Calculated properties

Within r²SCAN, AgCu2TaTe4 (P-42m) is found to have a calculated band gap of 1.3 eV.
SrThAsP (R3m) was studied in r2SCAN+rVV10, where its density equals 6.23 g/cm³, its energy above competing phases equals 2 meV/atom and its cohesive energy equals 5.33 eV/atom.
Within G₀W₀@r2SCAN, kyanite (Al2SiO5) is found to have a calculated least direct gap by G0W0 with spin-orbit coupling of 9.46 eV and a calculated excess of the least direct gap over the band gap by G0W0 with spin-orbit coupling of 0.13 eV.
rhombohedral perovskite lanthanum aluminum oxide was studied in G0W0 with spin-orbit coupling, where its calculated band gap equals 6.0 eV. Experimentally, it has a band gap of 5.6 eV (single crystal, optical measurement).
YMg5Al9C10 (Cm) was studied in r2SCANh, where its volume equals 12 Å³ per atom.
Within AMSET (r2SCAN's bands fitted to HSE06's, with spin-orbit coupling), ZnGaAlGeN4 (I-4) (temperature: 600, bands: hse06, carriers: holes, doping: 21) is found to have a Seebeck coefficient with 10²¹ holes per cm³ at 600 K by AMSET of 173 μV/K, a peak power factor with holes at 600 K by AMSET of 64.0 μW/(cm K²), a peak power factor with holes at 600 K by AMSET along the best axis of 67.4 μW/(cm K²), a ratio of the best axis's peak power factor with holes at 600 K by AMSET to the worst axis's at that doping of 1.2 and a peak figure of merit with holes at 600 K for an assumed lattice of 1.55.
Within r2SCAN+rVV10, LiYSnTe3 (Imm2) is found to have a volume of 30 Å³ per atom.
Cd2Te3Br4 (P-3m1) was studied in r2SCAN+D4, where its volume equals 32 Å³ per atom.
Ac2O2(O2) (C2/m) was studied in r²SCAN, where its volume equals 18 Å³ per atom.
Sc2ZrBC3 (P4/mmm) (spin-orbit: if heavy) was studied in r2SCAN with the coupling to phonons, where its Sommerfeld coefficient γ in r2SCAN, with any correction for spin-orbit coupling equals 5.67 mJ/(mol K²).
La2MnTiO6 (P21/c) was studied in Boltzmann equation in r2SCAN+U (remark: without scattering by spins), where its ratio of the best direction's lattice thermal conductivity to the worst's at 300 K by the Boltzmann equation in r2SCAN+U equals 1.37, its lattice thermal conductivity in its worst direction at 300 K by the Boltzmann equation in r2SCAN+U equals 2.82 W/(m K) and its mean lattice thermal conductivity at 300 K by the Boltzmann equation in r2SCAN+U equals 3.44 W/(m K).
Within r2SCANh, α-lithium gallium oxide (R-3m) is found to have a calculated band gap of 5.9 eV. Measurements on LiGaO2 (Pna21) find a band gap of 5.2 eV.
Zn2P2O7 (C2/c) (temperature: 300) was studied in Boltzmann equation in PET-MAD, on a structure that the potential relaxed and DFT didn't, where its share of the lattice thermal conductivity that is tunnelling between modes at 300 K by the Boltzmann equation in a learned potential equals 25.00 %, its share of the heat-carrying phonons' scattering that is by four-phonon collisions at 300 K by the Boltzmann equation in a learned potential equals 12.0 %, its free path beyond which half of the heat is carried at 300 K by the Boltzmann equation in a learned potential equals 29.9 nm, its lattice thermal conductivity along a at 300 K by the Boltzmann equation in a learned potential equals 2.13 W/(m K), its lattice thermal conductivity along b at 300 K by the Boltzmann equation in a learned potential equals 2.49 W/(m K) and its lattice thermal conductivity along c at 300 K by the Boltzmann equation in a learned potential equals 2.82 W/(m K).
Within first-order quasi-harmonic phonons in HSE06 (with r2SCAN's k-mesh correction), Pr2MoB2O9 (P-1) is found to have a volume at 300 K with vibrations by HSE06 of 13.16 Å³ per atom and a share of the positive part of the expansion at 300 K that modes with a negative Grüneisen parameter cancel, by HSE06 of 1 %. Measurements on Pr2MoB2O9 (P-1) find a volume of 12.74 Å³/atom (291 K, diffraction).
magnesium tetraphosphide (C2/c) was studied in r2SCAN+rVV10, where its calculated least direct gap equals 1.28 eV.
Within r2SCAN+rVV10, DySb2AsSe5S (P21/m) (remark: 4f levels left out) is found to have a calculated band gap of 0.5 eV.